crystal & symmetry & method & remark & computed energy band gap [eV] & measured \\
\hline
NaSb$_{2}$F$_{9}$ & P3c1 & r2SCAN+rVV10 & - & 4.7 & - \\
Tb2Ge2O7 & Fd-3m & an optimally tuned hybrid & 4f levels left out & 5.9 & - \\
Zn5I2O12 & P312 & r2SCAN & - & 1.0 & - \\
Ba$_{3}$ZnRuIrO$_{9}$ & P$\bar{3}$m1 & r2SCAN+rVV10 & - & 0.1 & - \\
Mg2Si5C5O4 & P3m1 & r2SCAN+rVV10 & - & 1.8 & - \\
Sc2SeSCl2 & P2/c & DD-RSH-CAM with spin-orbit coupling & - & 3.4 & - \\
Rb$_{2}$Ti(IO$_{3}$)$_{6}$ & R$\bar{3}$ & DD-r2SCANH with spin-orbit coupling & - & 4.9 & - \\
Nb$_{4}$Pt$_{4}$In$_{3}$Ga & P$\bar{4}$3m & evGW0 & - & 0.9 & - \\
KTiO(OH)$_{3}$ & R$\bar{3}$c & HSE06 & - & 6.7 & - \\
PbCdI4 & P21/c & HSE06 & - & 3.5 & - \\
Tl$_{7}$ReP$_{8}$O$_{16}$F$_{16}$ & C2/m & HSE06 & - & 2.5 & - \\
Ca$_{13}$Pb$_{2}$Ti$_{15}$Tc$_{2}$O$_{48}$ & P1 & HSE06 & - & 1.4 & - \\
KSr$_{7}$V$_{4}$O$_{16}$TeI & P1 & HSEsol & - & 2.8 & - \\
WCo2Rh & Cmcm & r2SCAN & - & 0.0 & - \\
Cu$_{2}$Ta$_{3}$HS$_{6}$ & P6$_{3}$/mcm & r2SCAN+rVV10 & - & 0.2 & - \\
FeCo$_{3}$Al$_{4}$ & Im$\bar{3}$m & r2SCAN & - & 0.0 & - \\
Sr2YNbO6 & P21/c & HSE06 & - & 4.9 & band gap = 3.9 eV (powder, diffuse reflectance) \\
Zn(N$_{3}$)$_{2}$ & C2 & r2SCAN+rVV10 & - & 3.9 & - \\
SrIn$_{2}$(P$_{2}$S$_{6}$)$_{2}$ & P2 & HSE06 & - & 2.7 & - \\
Bi4Ta2O11 & P-1 & HSE06 & - & 4.1 & - \\
niningerite (MgS) & - & DD-r2SCANH & - & 4.7 & - \\
NaCu$_{3}$Hf$_{2}$O$_{6}$ & C2/m & HSE06 & - & 3.6 & - \\
Cs$_{2}$CaHgF$_{6}$ & Fm$\bar{3}$m & HSE06 & - & 5.5 & - \\
LaW$_{2}$SbO$_{9}$ & C2/c & HSE06 & - & 4.9 & - \\
Sc$_{5}$ON$_{4}$ & I4/m & r2SCAN & - & 0.0 & - \\
LiYGaPN$_{4}$ & I$\bar{4}$ & HSE06 & - & 4.4 & - \\
TlIn$_{7}$P$_{8}$S$_{32}$ & I$\bar{4}$ & HSE06+D3 & - & 2.8 & - \\
Ca$_{23}$ZrW$_{7}$PoO$_{48}$ & P$\bar{1}$ & r2SCANh & - & 2.0 & - \\
LaGeSe3 & P21/c & r2SCAN+rVV10 & - & 0.5 & - \\
CaBiZnVO$_{6}$ & P2$_{1}$/m & HSE06 & - & 4.4 & - \\
Li$_{2}$MnTe$_{2}$ & P$\bar{3}$m1 & HSE06 & - & 2.4 & - \\
CsGaSi3P4 & P21/m & HSE06 & - & 2.1 & - \\